Simulation summary

1. TiF (R-3m), -2% biaxial strain in the (0001) plane: rVV10 softest optical mode frequency at q = 0 (negative if unstable) 123.4 cm⁻¹
2. TaHfMoP3 (R3): DFT (LDA) (remark: doubtful: it includes the strain energy of another functional's geometry) formation enthalpy -1.0 eV atom⁻¹
3. Sr2AsBr (R-3m), +1.2% biaxial strain in the (0001) plane: WC ΔE vs. the undeformed cell 1.800 meV atom⁻¹, average of the two in-plane principal stresses (tension taken as positive) 0.734 GPa
4. ordered BaSe0.25Te0.75 (Pmmm): r²SCAN+D4 (remark: without LO-TO splitting) highest optical phonon frequency at Γ 123 cm⁻¹
5. SrO2 (Immm), at 5 GPa: vdW-DF3-opt2 computed band gap E_g 2.1 eV
6. ordered Ga0.75Al0.25Sb (Amm2), +2.4% uniaxial strain along [001]: hybrid DFT (HSE06) computed band gap E_g 0.8 eV
7. Cd5ZnS4Te2 (P3m1): DFT (r2SCAN) a-axis length 4.256 angstrom, unit-cell parameter c 20.99 angstrom, crystal density 5.099 g/cm^3, average nearest-neighbor distance ⟨d_NN⟩ 2.560 angstrom
8. Sr3AlIn2 (P4/mmm): DFT (r2SCAN) (remark: doubtful) electronic density of states near the Fermi level (within about 0.2 eV) 0.536 states/eV per atom
9. Ti2FeAl3 (R-3m): MVS net magnetic moment μ 0.7 μB/atom
10. Nb3Ti2Mo4 (P-3m1): DFT-PBEsol (remark: doubtful) electronic density of states near the Fermi level (within about 0.2 eV) 1.010 states/eV per atom
11. CaMgSi3 (Pmn2_1): DFT-PBEsol formation enthalpy -0.1 eV atom⁻¹
12. Ta2Ru (P4/mmm): hybrid DFT (HSE06) computed band gap E_g 0.0 eV
13. Sr2Ca4GeO8 (I4/mmm): DFT (r2SCAN) ε_s 16
14. calcite CaCO3: hybrid DFT (HSE06) a-axis length 5.017 angstrom, unit-cell parameter c 17.13 angstrom, crystal density 2.671 g/cm^3, average nearest-neighbor distance ⟨d_NN⟩ 1.503 angstrom, distance from calcium to the closest atom in its first coordination shell 2.373 angstrom, distance from Ca to its farthest first-shell neighbor 2.373 angstrom [experiment: a = 4.989, c = 17.044 Å (calcite, powder, 300 K, energy-dispersive XRD), density = 2.71 g/cm³ (trigonal (marble))]
15. ordered Sr0.5Ca0.5S2 (P2/c): SevenNet-0 (machine-learned potential) (remark: without LO-TO splitting) highest optical phonon frequency at Γ 468 cm⁻¹
16. RuMn (R-3m): DFT (r2SCAN) (remark: not the ground state; doubtful) electronic density of states near the Fermi level (within about 0.2 eV) 1.452 states/eV per atom, mean carrier speed at the Fermi energy 3.409 10⁵ m/s